PET-OMat-S (machine-learned potential) gives NiSbO2 (C2221) (remark: without LO-TO splitting) a highest optical phonon frequency at Γ of 585 cm⁻¹.

r2SCAN predicts that TlCs2As (P21/m) has a computed maximum bandgap in the neighbourhood of the Fermi energy of 0.255 eV and a computed electronic gap between occupied and empty levels of 0.255 eV.

DD-PBE0 gives the Cl_{F} defect (2-fold site) in Tl2AgNaF6 (R3) (on 1 of 18 sublattice sites) a computed maximum bandgap in the neighbourhood of the Fermi energy of 5.344 eV and a computed electronic gap between occupied and empty levels of 5.344 eV.

HSE06 predicts that CsIO3 (Pmn21) has a computed E_g of 4.5 eV. In the lab, CsIO3 (R3m) shows a band gap of 4.2 eV (powder).

GAM gives a (11-20) slab of KPF6 (R-3) (14.6 Å thick layer) a conduction band minimum below the vacuum level of 1.7 eV.

r2SCAN+D3(BJ)-ATM gives a (101) slab of ZnIr2Sc3 (P4/mmm) (9.1 Å thick layer) a WF of 3.6 eV.

N12-SX gives a (10-10) slab of AlIn5As6 (P31m) (12.7 Å thick layer) an ionization energy of 5.2 eV.

HSE06 gives a (110) film of SnAu (about 15 Å thick) a WF of 4.3 eV.

LDA+U predicts that a (100) slab of NpNaCO5 (Pmn21) (4.9 Å thick layer) has a net magnetization of 0.2 μB/atom.

r2SCAN predicts that the (100) surface of Ni2CuIn (I-4m2) (5.6 Å film) has a computed E_g of 0.0 eV.

MACE-MPA-0 (machine-learned potential) predicts that a (100) slab of MnKSb (P4/nmm) (11.4 Å thick layer) (remark: not the ground state) has an E_surf of 0.4 J/m².

rVV10 gives FePd2O6 (P-31m) (remark: doubtful; without LO-TO splitting) a highest optical phonon frequency at Γ of 531 cm⁻¹.

PBEsol gives the Hg_{In} defect (site 1 of 2) in In2Sc3Y3N8 (Pm) (on 1 of 4 sublattice sites) (remark: doubtful) a total magnetic moment per cell of 0.497 Bohr magnetons and a highest spin moment of any atom of 0.056 Bohr magnetons.

r2SCAN+rVV10 gives a (001) slab of BiAsS3 (Pnma) (19.5 Å thick layer) an E_surf of 0.3 J/m².

HSE06 gives SnSb4Te7 (P-3m1) a computed maximum bandgap in the neighbourhood of the Fermi energy of 0.404 eV and a computed electronic gap between occupied and empty levels of 0.404 eV.

r2SCAN predicts that a (010) slab of V2TiC2 (Immm) (4.0 Å thick layer) has a WF of 3.9 eV.